First-principles data

Q: What does PET-OMAD-S (machine-learned potential) give for W3MoO12 (space group I4mm, No. 107)?
A: The lowest q = 0 optical phonon frequency ν_opt (minus sign if imaginary) is -161.9 cm⁻¹.

Task: estimate the MACE-MPA-0 (machine-learned potential) result for Fe4Ir2PtNi (space group C2/m, No. 12).
Answer: lowest q = 0 optical phonon frequency ν_opt (minus sign if imaginary) 73.64 cm⁻¹

Q: What does MACE-MPA-0 (machine-learned potential) give for YCuNi4 (space group Cmmm, No. 65)?
A: The lowest q = 0 optical phonon frequency ν_opt (minus sign if imaginary) is 88.64 cm⁻¹.

Q: What does SevenNet-0 (machine-learned potential) give for HfVNb2N4 (space group P2/m)?
A: The lowest q = 0 optical phonon frequency ν_opt (minus sign if imaginary) is -125.8 cm⁻¹.

Task: estimate the GGA-PBE result for CsCu2Br3 (space group Cmcm, No. 63).
Answer: lowest q = 0 optical phonon frequency ν_opt (minus sign if imaginary) -36.50 cm⁻¹, average high-frequency dielectric constant 3.510 and direction-averaged n(0) 1.873

Q: What does r²SCAN give for GaAlP2 (space group P3m1, No. 156) (+1.6% [0001] uniaxial strain, lateral dimensions fixed)?
A: The lowest q = 0 optical phonon frequency ν_opt (minus sign if imaginary) is 101.3 cm⁻¹.

Q: What does GGA-PBEsol give for La5Pb3Cl (space group P63/mcm, No. 193)?
A: The lowest q = 0 optical phonon frequency ν_opt (minus sign if imaginary) is 33.41 cm⁻¹.

Q: What does GGA-PBEsol give for Mg3CdS4 (space group P-43m, No. 215) (-4.5% (111) biaxial strain, out-of-plane dimension fixed)?
A: The lowest q = 0 optical phonon frequency ν_opt (minus sign if imaginary) is 54.79 cm⁻¹, the average high-frequency dielectric constant is 4.613, the direction-averaged n(0) is 2.148 and the birefringence (ne − no) is 0.018.

Q: What does GGA-PBE give for periclase (magnesium monoxide) (+1.5% [110] uniaxial strain, lateral dimensions fixed)?
A: The lowest q = 0 optical phonon frequency ν_opt (minus sign if imaginary) is 350.0 cm⁻¹, the average high-frequency dielectric constant is 3.185 and the direction-averaged n(0) is 1.784.
Measurements on unstrained MgO (Fm-3m) find a refractive index of 1.74 (mean index). Measurements on unstrained MgO (rocksalt, Fm-3m) find an electronic permittivity of 2.95 (single crystal, 295 K, infrared reflectance).

Q: What does SevenNet-0 (machine-learned potential) give for Na3Cl2Br (space group I4/mmm) (+2% biaxial strain in the (110) plane)?
A: The lowest q = 0 optical phonon frequency ν_opt (minus sign if imaginary) is 55.40 cm⁻¹.

Task: estimate the GGA-PBEsol result for Co2PtGe (space group Fm-3m, No. 225).
Answer: lowest q = 0 optical phonon frequency ν_opt (minus sign if imaginary) 121.0 cm⁻¹

Q: What does GGA-PBE give for Ge3Si (space group P3m1, No. 156)?
A: The lowest q = 0 optical phonon frequency ν_opt (minus sign if imaginary) is 60.69 cm⁻¹.

Task: estimate the PBE+D3(BJ) result for palladium thiophosphate (space group P-3m1, No. 164) (uniaxial strain ε = +3% along [1-100]).
Answer: lowest q = 0 optical phonon frequency ν_opt (minus sign if imaginary) 77.79 cm⁻¹, average high-frequency dielectric constant 7.138 and direction-averaged n(0) 2.672

Q: What does MACE-MPA-0 (machine-learned potential) give for Zr2PtNiSi2 (space group P21/m, No. 11)?
A: The lowest q = 0 optical phonon frequency ν_opt (minus sign if imaginary) is 89.85 cm⁻¹.

Q: What does GGA-PBEsol give for rhombohedral KNbO3 (space group R3m)?
A: The lowest q = 0 optical phonon frequency ν_opt (minus sign if imaginary) is 179.3 cm⁻¹, the average high-frequency dielectric constant is 5.547, the direction-averaged n(0) is 2.355 and the birefringence (ne − no) is -0.088.
Experimentally, KNbO3 (Amm2) has an electronic permittivity of 4.69, a refractive index of 2.33 (at 633 nm) and a size of the birefringence of 0.1478 (single crystal).

Task: estimate the vdW-DF-cx result for zirconium disulphide (space group P-3m1, No. 164) (lattice fixed to that of TiS2).
Answer: lowest q = 0 optical phonon frequency ν_opt (minus sign if imaginary) 169.5 cm⁻¹

Task: estimate the PBE+D4 result for zincblende boron nitride (+2% (001) biaxial strain, out-of-plane dimension fixed).
Answer: lowest q = 0 optical phonon frequency ν_opt (minus sign if imaginary) 992.0 cm⁻¹ and average high-frequency dielectric constant 4.644
Experiment gives unstrained BN (F-43m) an electronic permittivity of 4.5.

Q: What does GGA-PBE give for Ba2ZrTiO6 (space group Amm2, No. 38) (biaxially strained by -2% in the (100) plane)?
A: The lowest q = 0 optical phonon frequency ν_opt (minus sign if imaginary) is 54.05 cm⁻¹.

Q: What does PBE+D3(BJ) give for Bi4Te2Se (space group R-3m, No. 166) (uniaxial strain ε = -0.8% along [1-100])?
A: The lowest q = 0 optical phonon frequency ν_opt (minus sign if imaginary) is 30.29 cm⁻¹.

Task: estimate the SevenNet-l3i5 (machine-learned potential) result for InGa2AlS6 (space group R3, No. 146).
Answer: lowest q = 0 optical phonon frequency ν_opt (minus sign if imaginary) 57.58 cm⁻¹

Q: What does PET-OMAD-S (machine-learned potential) give for hcp hafnium metal (biaxially strained by +0.75% in the (10-10) plane)?
A: The lowest q = 0 optical phonon frequency ν_opt (minus sign if imaginary) is 74.24 cm⁻¹.

Q: What does GGA-PBE give for MgHgSe2 (space group R3m, No. 160) (biaxially strained by -1.6% in the (0001) plane)?
A: The lowest q = 0 optical phonon frequency ν_opt (minus sign if imaginary) is 32.18 cm⁻¹.

Task: estimate the PET-OMat-S+D3(BJ) (machine-learned potential) result for CaCdI4 (space group P2/m, No. 10).
Answer: lowest q = 0 optical phonon frequency ν_opt (minus sign if imaginary) 40.75 cm⁻¹

Q: What does PBE+D3(BJ) give for CuAlF4 (space group Cmmm, No. 65) (1 GPa)?
A: The lowest q = 0 optical phonon frequency ν_opt (minus sign if imaginary) is -42.91 cm⁻¹.